| compound | symmetry | case | theory | remark | result | experiment |
|---|---|---|---|---|---|---|
| LiPbSc4 | P-6m2 | - | DFT-PBEsol | - | volume 22.5 Å³ per atom | - |
| CMoW | I-4m2 | +1.6% uniaxial strain along [110], other dimensions held | DFT-PBEsol | - | density of states within about 0.2 eV of the Fermi level 0.419 states/eV per atom; energy relative to the unstrained cell 5.361 meV/atom; uniaxial stress, positive in tension 8.768 GPa | - |
| rock-salt CsCl | Fm-3m | - | PBE0@PBE | - | calculated smallest direct gap 6.966 eV | CsCl (Pm-3m): band gap 8.0 eV |
| C3Mo2W | P-6m2 | - | DFT (r2SCAN) | - | volume 10.4 Å³ per atom | - |
| CuGd2O4 | I4/mmm | - | DFT (r2SCAN) | - | magnetic moment 2.02 μB per atom | - |
| Pd8PI | P-4 | +2% uniaxial strain along [110], other dimensions held | DFT-PBEsol | - | density of states within about 0.2 eV of the Fermi level 0.495 states/eV per atom | - |
| CrMo2N4Nb | P-6m2 | - | DFT-PBE | - | density of states within about 0.2 eV of the Fermi level 0.465 states/eV per atom | - |
| ilmenite CdO3Sn | - | -0.5% biaxial strain in the (0001) plane | DFT-PBEsol | - | volume 13.0 Å³ per atom | - |
| scacchite (Cl2Mn) | R-3m | - | LDA+U | not the ground state | hole mass (harmonic mean over directions) 1.230 m_e; largest spin moment on one atom 4.626 μB | - |
| Pb3Se2Te | P-3m1 | +1.5% biaxial strain in the (0001) plane | GFN1-xTB (tight binding) | - | volume 27.6 Å³ per atom | - |
| spinel O4Sc2Zn | - | - | DFT-PBEsol | - | volume 11.8 Å³ per atom | - |
| ZnO | P42/mnm | - | DFT (LDA) | - | volume 12.0 Å³ per atom | ZnO (P63mc): volume 11.90 Å³/atom (293 K, diffraction) |